Within r²SCAN, ZnHfO₃ [No. 7] is found to have a calculated electronic band gap of 3.72 eV.

Ca₃LaAlAs₄ [No. 14] was studied in r²SCAN, where its calculated electronic band gap equals 0.41 eV.

Within r²SCAN+rVV10, Zn2O(CN2) [P4/nmm] is found to have a calculated electronic band gap of 1.15 eV.

Within HSE06, Al3SbTe3 [R3m] is found to have a calculated electronic band gap of 1.43 eV.

Within DD-r²SCANH with spin-orbit coupling, SrCdHf₂O₆ [No. 31] is found to have a calculated electronic band gap of 5.57 eV.

CrTa₂S₂ [No. 139] was studied in r²SCAN, where its calculated electronic band gap equals 0.00 eV.

Within r²SCAN, Ge2N [P1] is found to have a calculated electronic band gap of 0.12 eV.

BaIn₂BiSb [No. 6] was studied in r²SCAN+rVV10 (remark: without spin-orbit coupling), where its calculated electronic band gap equals 0.20 eV.

KBa2SrCrTiRu2O12 [R3m] was studied in r²SCAN, where its calculated electronic band gap equals 0.47 eV.

Hf2MoO5 [P-1] was studied in HSE06, where its calculated electronic band gap equals 2.49 eV.

Tl₂W₂O₇ [No. 2] was studied in HSE06, where its calculated electronic band gap equals 4.41 eV.

Within r²SCAN+rVV10, Ta₂VBi [No. 166] is found to have a calculated electronic band gap of 0.00 eV.

AgPt₂S₃ [No. 166] was studied in r²SCAN, where its calculated electronic band gap equals 0.00 eV.

Within HSE06, CaMg15Si8 [Pm] is found to have a calculated electronic band gap of 0.00 eV.

Gd₂RuO₅ [No. 62] was studied in r²SCAN, where its calculated electronic band gap equals 0.65 eV.

Within r²SCAN, CrPt [No. 12] is found to have a calculated electronic band gap of 0.00 eV.

KSiNH4F14 [P1] was studied in r²SCAN, where its calculated electronic band gap equals 4.71 eV.

MgSnN2 [Pna21] was studied in HSEsol, where its calculated electronic band gap equals 2.34 eV. As measured, MgSnN2 (alloy, Fm-3m) has a band gap of 2.3 eV.

iron phosphate [No. 112] was studied in r²SCAN+U, where its calculated electronic band gap equals 2.98 eV.

Zr₃Rh₂In₃ [No. 189] was studied in r²SCAN, where its calculated electronic band gap equals 0.00 eV.

Within r²SCAN+U, chromium vanadate [No. 31] is found to have a calculated electronic band gap of 0.66 eV. In experiments on CrVO4 (orthorhombic CrVO4-type (phase III), Cmcm), the band gap is 2.62 eV (powder, 300 K, optical absorption).

Within r²SCAN, CaMnFeHfO₆ [No. 4] is found to have a calculated electronic band gap of 0.53 eV.

PtHg [No. 12] was studied in r²SCAN, where its calculated electronic band gap equals 0.00 eV.

TiMoO₄F₂ [No. 7] was studied in HSE06, where its calculated electronic band gap equals 3.33 eV.